Computed values

Compound & Space group & System & Theory & Remark & Result & lab value \\
\hline
HfO2 & P42/nmc & +1.5% shear strain between [001] and [100] & DFT (PBEsol) & without LO-TO splitting & ω$_{max}$(Γ) 675 1/cm & unstrained HfO2 (P21/c): highest zone-centre phonon = 773 cm⁻¹ (Raman scattering) \\
cinnabar-type HgTe & - & -2% (0001) biaxial strain & DFT (PBE) & - & calculated min. direct gap 0.702 eV & unstrained HgTe (F-43m): band gap = 0 eV (a semimetal, at an unstated temperature) \\
Ga$_2$SiO$_5$ & Pnma & - & SevenNet-0 (machine-learned potential) & - & Hill shear modulus 60.15 GPa; modulus of elasticity (Hill average) 156.2 GPa; Poisson's ratio from the Hill-averaged bulk and shear moduli 0.298; polycrystalline longitudinal sound velocity 6.913 km/s; aggregate shear-wave velocity V$_S$ 3.705 km/s; θ$_D$ from elastic constants 542.2 K & - \\
Al3PAs2 & P3m1 & +1% biaxial strain in the (0001) plane & WC & - & V/N 22.4 Å³/atom & - \\
distorted inverse spinel VCuLiO$_4$ & - & -4.5% (010) biaxial strain & r2SCAN meta-GGA & - & maximum atom-resolved spin moment 0.661 μB & unstrained VCuLiO4 (orthorhombically distorted inverse spinel, Imma): ordered moment = 0.31 μB (single crystal, for Cu, elastic neutron diffraction) \\
ordered SnS$_{1.4}$Se$_{0.6}$ & P3m1 & ordered P3m1 structure with 10% unlike-atom pairs & PET-MAD-S 1.6+D3(BJ) (machine-learned potential) & - & relative energy vs. the P3m1 ordering with 30% heteroatomic pairs -1.704 meV per atom & - \\
monoclinic NaOH & - & +1.5% (010) biaxial strain & GW (G0W0 from PBE) & - & calculated min. direct gap 5.788 eV & - \\
HfTiO4 & C2/m & +3% uniaxial strain along [010] & DFT (PBEsol) & - & electron effective mass 0.78 m0 & - \\
CoNaGe$_2$O$_6$ & C222 & - & r2SCAN meta-GGA & - & calculated lowest unoccupied minus highest occupied band energy on the Brillouin-zone sampling grid (can exceed the band gap, 0 if smaller than 0.1 eV) 0.77 eV & - \\
vanadium tungsten silicide (VWSi$_4$) & Cmmm & +1% strain applied along the [100] axis & r2SCAN meta-GGA & - & V/N 13.1 Å³/atom & - \\
double perovskite TiCa$_2$SiO$_6$ & - & +4.5% (001) biaxial strain & DFT (PBE) & - & direction-averaged hole mass m$_h$ (harmonic mean) 1.139 m0 & - \\
Al$_2$InB$_3$N$_6$ & Amm2 & - & DFT-LDA & - & electron effective mass 0.50 m0 & - \\
ordered Hg$_{0.5}$Cd$_{0.5}$S & P3m1 & - & DFT (PBEsol) & - & ρ 6.220 g/cm3; mean nearest-neighbour (NN) spacing 2.534 Å; lattice constant a 4.150 Å; c-axis lattice parameter 6.751 Å; ⟨d$_{NN}$⟩ (Cd site, 4-fold coordination) 2.530 Å & - \\
calcium phosphide (Ca$_3$P$_2$) & P$\bar{3}$m1 & +2% strain applied along the [11$\bar{2}$0] axis & DFT-LDA & - & V/N 24.2 Å³/atom & - \\
Bi-I & - & - & rSCAN & doubtful & total energy with respect to the Pm$\bar{3}$m structure -78.06 meV per atom & - \\
CuMgPCl & Pmm2 & +1.5% strain applied along the [100] axis & DFT (PBE) & - & maximum first-shell P–neighbour separation r$_{max}$ 2.504 Å; ⟨ε$_⊥$⟩ -0.211 % & - \\
zirconium nickel silicide (ZrNiSi$_2$) & Pmn2$_1$ & (001) biaxial strain, ε$_∥$ = +1.6%, ε$_⊥$ = 0 & DFT (PBE) & - & N(E) within ~0.2 eV of E$_F$ 0.295 states/eV per atom; strain-induced change in total energy 7.888 meV per atom; average in-plane stress (tensile positive) 5.481 GPa & - \\
Pd2Ni2GeSi3 & Pm & - & DFT (PBEsol) & - & lattice constant a 5.404 Å; lattice constant b 3.427 Å; c-axis lattice parameter 5.885 Å; ρ 7.421 g/cm3; mean nearest-neighbour (NN) spacing 2.351 Å; lattice angle β of the conventional cell 90.02 ° & - \\
ordered ScSbS$_{1.5}$Te$_{1.5}$ & - & two-dimensional crystal & DFT (PBEsol) & - & lattice constant a 3.924 Å; lattice constant b 7.035 Å; mean nearest-neighbour (NN) spacing 2.643 Å; separation of the outermost nuclei along the surface normal 7.163 Å & - \\
wurtzite InP & P6$_3$mc & - & PBE+D3(BJ) & - & θ$_D$ from elastic constants 288.6 K & InP (F-43m): Debye temperature = 321 K \\
silver platinum bismuth oxide (AgPt$_2$BiO$_4$) & I4/mmm & - & rSCAN & - & N(E) within ~0.2 eV of E$_F$ 1.004 states/eV per atom & - \\
calcium iron titanium oxide (Ca$_3$Fe$_2$TiO$_8$) & P2$_1$ & - & PBE+U & - & E$_f$ -2.86 eV atom⁻¹ & - \\
lanthanum carbide (LaC$_6$) & Pm$\bar{3}$m & - & DFT (PBEsol) & - & frequency of the lowest Γ-point optical mode (negative values denote imaginary frequencies) -693.3 1/cm & - \\
ordered Ba$_{0.5}$Sr$_{0.5}$ZrO$_3$ & Pmm2 & +1.5% (001) biaxial strain & r2SCAN meta-GGA & - & out-of-plane strain ε$_⊥$ for the (001) orientation -0.783 % & - \\
Nb$_5$CN$_4$ & R$\bar{3}$m & under 9 GPa & DFT (PBEsol) & - & calculated energy gap 0.00 eV & - \\
ordered In$_{0.6}$Ga$_{0.2}$Al$_{0.2}$P & R3m & - & r2SCAN meta-GGA & - & electron effective mass 0.13 m0 & - \\
TlBi$_2$ intermetallic & P6/mmm & - & vdW-DF-cx & - & N(E) within ~0.2 eV of E$_F$ 0.488 states/eV per atom; average Fermi velocity 10.48 10⁵ m/s & - \\
Ga$_5$InPAs$_5$ & Cm & +3% (010) biaxial strain & PBE+D3(BJ) & - & calculated energy gap 0.00 eV & - \\
α-cristobalite SiO2 & P41212 & -0.75% biaxial strain in the (001) plane & DFT (PBEsol) & doubtful & frequency of the lowest Γ-point optical mode (negative values denote imaginary frequencies) 35.34 1/cm & - \\
ZnBeSeTe & Pmm2 & +1.2% (100) biaxial strain & GW (G0W0 from PBE) & - & calculated min. direct gap 2.200 eV & - \\
Hg$_2$PF & R3m & - & RPBE & doubtful: it includes the strain energy of another functional's geometry & E$_f$ -0.25 eV atom⁻¹ & - \\
γ-Si$_3$N$_4$ & Fd$\bar{3}$m & - & AM05 & - & calculated min. direct gap 3.284 eV & band gap = 4.8 eV (c (cubic)) \\